DFT results

Crystal & Symmetry & System & Theory & Remark & Volume [Å³ per atom] & experiment \\
\hline
BaCuGe3 & I4mm & - & vdW-DF2 & - & 24.7 & - \\
Sc2PN & P4/mmm & - & r2SCAN meta-GGA & - & 15.2 & - \\
B1 ScN & - & -3% (110) biaxial strain & LAK & - & 11.2 & unstrained ScN (Fm-3m): volume 10.94 Å³/atom (diffraction) \\
Al$_{2}$BiSbTe$_{4}$ & P2/m, No. 10 & at 3 gigapascals & HSEsol & - & 25.6 & - \\
CuSnBiTe & R3m, No. 160 & - & HSE06 hybrid DFT & - & 31.7 & - \\
KNi$_{2}$Se$_{2}$ & I4/mmm, No. 139 & at 8 gigapascals & rev-vdW-DF2 & - & 17.4 & KNi2Se2 (I4/mmm) at ambient pressure: volume 20.49 Å³/atom (300 K, diffraction) \\
Zn$_{2}$NiCu & P4/mmm, No. 123 & - & DFT-LDA & - & 11.6 & - \\
Sr6Cu2AuBi3 & Immm & - & HSE06 hybrid DFT & - & 31.8 & - \\
MoGaAs & P4/nmm, No. 129 & - & r2SCAN meta-GGA & - & 15.7 & - \\
A15 Ta$_{3}$Au & - & under uniaxial strain of +1% in the [001] direction & DFT (PBEsol) & - & 17.4 & unstrained Ta3Au (Pm-3n): volume 17.78 Å³/atom (diffraction) \\
TiPtAg & P4/nmm, No. 129 & - & DFT (PBEsol) & - & 15.9 & - \\
TaVIr$_{10}$ & C2/m, No. 12 & - & PET-OMat-S (machine-learned potential) & - & 14.6 & - \\
rock salt HgSe & - & - & DFT (PBEsol) & - & 22.8 & HgSe (F-43m): volume 27.98 Å³/atom (diffraction) \\
ScRhGa & P-6m2 & - & mBEEF & - & 16.7 & - \\
YScAl4 & F-43m & - & AM05+U & - & 18.8 & - \\
GaNbO$_{4}$ & I$\bar{4}$, No. 82 & under uniaxial strain of -1% in the [110] direction & r2SCAN meta-GGA & - & 24.9 & unstrained GaNbO4 (C2): volume 12.59 Å³/atom (diffraction) \\
Ta$_{3}$Mg & P4/mmm, No. 123 & - & r²SCAN+SOC & - & 18.5 & - \\
ScMoCr4 & F-43m & - & OFR2 & - & 13.4 & - \\
TbCo2B2 & I4/mmm & - & r2SCAN meta-GGA & not the ground state & 11.7 & - \\
Ta$_{8}$Al & I4/mmm, No. 139 & - & PET-OMat-S (machine-learned potential) & - & 18.0 & - \\
P$_{4}$SeTe$_{5}$ & C2/m, No. 12 & - & PET-OMat-S (machine-learned potential) & - & 26.3 & - \\
GeMo$_{2}$SiSb$_{2}$ & P$\bar{4}$m2, No. 115 & - & r²SCAN+D3(BJ) & - & 17.6 & - \\
TiTaMo2 & F-43m & - & EAM (force field) & - & 16.6 & - \\
HfTiNbSn & P4mm & - & DFT (PBEsol) & - & 19.0 & - \\